First-principles data

PBEsol run on tetragonal Li3Cl2I (I4/mmm, #139), (100) slab, 9.7-Å-thick slab (remark: doubtful: the cell's symmetry or starting geometry may have kept it from a lower structure) finished: ionization potential = 5.0 eV
HSE06@PBE run on monoclinic Hf3ZrSe8 (hafnium zirconium selenide) (C2/m, #12) finished: calculated band gap = 1.2 eV
PBEsol run on monoclinic Fe4Ni intermetallic (C2/m, #12) finished: shortest distance between two atoms = 2.401 Å
PBE run on Ta4WC5 (I4/m), (100) surface, 14.1 Å film finished: density of states within about 0.2 eV of the Fermi level = 0.347 states/eV per atom
PBEsol run on hexagonal TiAl intermetallic (P-6m2, #187), (11-20) slab, 7.1-Å-thick slab finished: mean distance to the nearest neighbour = 2.724 Å, distance between the film's outermost nuclei = 5.503 Å, shortest distance between two atoms = 2.688 Å
vdW-DF run on rutile (TiO2) finished: calculated band gap = 1.8 eV [observed: band gap 3.03 eV (rutile, direct forbidden)]
HSE06@PBE run on hexagonal GaS (gallium sulfide) (P6_3mc, #186), 2D slab, 3-layer slab finished: calculated band gap = 2.6 eV [observed: GaS (2H hexagonal, P63/mmc): band gap 2.7 eV (few layers, 5 layers, spectroscopic imaging ellipsometry)]
r²SCAN run on triclinic In6AlPAs6 (P1, #1) finished: lattice constant a = 4.248 Å, lattice constant b = 7.364 Å, lattice constant c = 12.76 Å
revTPSS run on triclinic Si9Ge3N16 (P1, #1), neutral N vacancy (site 8 of 16), pure-element reservoirs, 28-atom supercell (remark: doubtful: it includes the strain energy of another functional's geometry) finished: formation energy = 5.3 eV
HSE06 run on trigonal Al3AsSb2 (P3m1, #156) finished: calculated widest gap near the Fermi level = 0.958 eV, calculated gap between filled and empty levels = 0.958 eV
PBE run on half-Heusler TiNiSi finished: hole mass (harmonic mean over directions) = 1.118 m_e
MACE-MPA-0 (machine-learned potential) run on rhombohedral ScZnAlO4 (scandium zinc aluminum oxide) (R3m, #160) finished: lowest optical phonon at the zone centre (negative if imaginary) = 86.59 cm⁻¹
PBEsol run on monoclinic Cu2AlInW4O16 (C2, #5) finished: calculated band gap = 0.8 eV
PBEsol run on NiSbS (P213), (001) surface, 8.8 Å film finished: surface energy = 0.6 J/m²
RPBE run on trigonal TiSiC2 (P3m1, #156), (11-20) slab, 4.9-Å-thick slab finished: electron affinity = 3.6 eV
r²SCAN run on tetragonal Hf2TiSiO8 (I-4m2, #119) finished: energy of mixing from HfSiO4 and HfTiO4 in the I41/amd structure = 11.79 meV/atom